Calculated properties

With r²SCAN, we obtain for the (114) facet of palladium silver antimonide (Pd₅Ag₂Sb) (I4/mmm) a surface energy of 1.14 J/m^2.

With r²SCAN, we obtain for Hf3TiC4 (Pm-3m) a crystal density of 10.94 g/cm³, an energy above the convex hull of competing phases of 49 meV/atom, a cohesive energy Ec of 7.82 eV/atom and a Fermi-level density of states of 0.12 per eV per atom.

Calculations on Na₂HgSiTe₄ (I4̄2m) with r²SCAN+rVV10 yield an E_f of -0.52 eV/atom.

Calculations on GaSiO₃(100) (C2/c) (against: Si) with band alignment (HSE06, as a correction to r²SCAN+rVV10) yield a HSE06 conduction-band discontinuity ΔEC at the lowest-energy face with respect to silicon of 2.56 eV, a VBO relative to Si (HSE06, lowest-energy facet, positive for a VBM below that of Si) of 0.54 eV and a minimum band offset relative to silicon (HSE06) of 0.54 eV.

With r²SCAN, we obtain for the Mn-Co-Ga compound MnCo₂Ga₄ (R3̄m) a crystal density of 8.05 g/cm³, an energy above the convex hull of competing phases of -7 meV/atom, a cohesive energy Ec of 3.66 eV/atom and a Fermi-level density of states of 0.35 per eV per atom.

Calculations on Sn₈Ge₁₅RuO₄₈ (P1) with r²SCAN yield a mean atomic volume of 13.4 Å3/atom.

Calculations on MgGa2Te4 (I-4) with r²SCAN+rVV10 yield an E_f of -0.57 eV/atom.

Calculations on tantalum gallium germanide (Ta₅GaGe₂) (I4/mcm) with r²SCAN yield a mean atomic volume of 16.5 Å3/atom.

Calculations on ScFeGe (P-62m) with r²SCAN yield an average energy of a set of vacancies of 1.83 eV.

Calculations on copper niobium oxide (CuNbO₃) (C2/m) with HSE06 yield a calculated direct gap Eg^dir of 2.25 eV. In experiments on it, the smallest direct gap is 2.09 eV (powder, diffuse reflectance).

Calculations on Cd₇Zn₈SnTe₁₂Se₄ (P1) (gap: HSE06, wavelength: 589, thickness: 500) with r²SCAN with spin-orbit coupling, by independent particles and with the shift to HSE06's gap, where absorption reaches 1 per μm (remark: by direct transitions alone, 0.69 eV above the indirect gap) yield an optical absorption edge (taken at α = 1 μm⁻¹, SOC included) of 1.60 eV.

With r²SCAN+rVV10, we obtain for the (011) surface of La5Bi4Se (Immm) a surface energy of 0.83 J/m^2.

Calculations on the (100) surface of AgAlSiSe4 (I-4) with r²SCAN+rVV10 yield an ionization energy of 6.12 eV.

Calculations on KSbTeO₆ (Imma) with HSE06 yield a magnetization M of 0.00 μB per atom.

Calculations on Y5Sb3 (P63/mcm) with r²SCAN yield an E_f of -1.09 eV/atom. In experiments on Y5Sb3 (P63/mcm), the formation enthalpy is -888.4 kJ/mol (powder, high-temperature direct synthesis calorimetry).

Calculations on the (0001) facet of sodium ytterbium sulfide (NaYbS₂) (R3̄m) with r²SCAN+rVV10 yield a work function of 3.15 eV.

With derived from HSE06, and from the study of doping limits (r²SCAN+rVV10, against HSE06's band edges), we obtain for AgCd2AlTe4 (I-42m) a separation of the n-type and p-type Fermi-level pinning energies of 0.79 eV.

With B3LYP, we obtain for lead titanium oxide (PbTi₂O₆) (C2/m) a magnetization M of 0.00 μB per atom.

Calculations on Bi₂OSe₂(001) (P4/nmm) (atoms: as cut) with r²SCAN+rVV10 yield an ionisation energy I at the semilocal level of 5.23 eV and an electron affinity Eea calculated with a semilocal XC functional of 4.34 eV.

With HSE06+D3, we obtain for In4Sb2Se9 (P21/m) a calculated direct gap Eg^dir of 1.74 eV, a calculated energy gap including spin-orbit interaction of 1.57 eV, a crystal density of 6.11 g/cm³ and an energy above the convex hull of competing phases of 0 meV/atom.

Calculations on yttrium silicide (YSi₂) (Cmcm) with r²SCAN yield an E_f of -0.51 eV/atom.

Calculations on V64RhAl31C32 (P-6m2) with PBEsol yield an E_f of -0.57 eV/atom.

Calculations on yttrium tantalum nitride (YTa₃N₆) (Ia3̄) with PBEsol yield a modulus of elasticity in shear of 96 GPa and a Young's modulus of 252 GPa.

Calculations on Zr₅As₂Te₄ (R3̄m) with r²SCAN+rVV10 yield a mean atomic volume of 24.4 Å3/atom.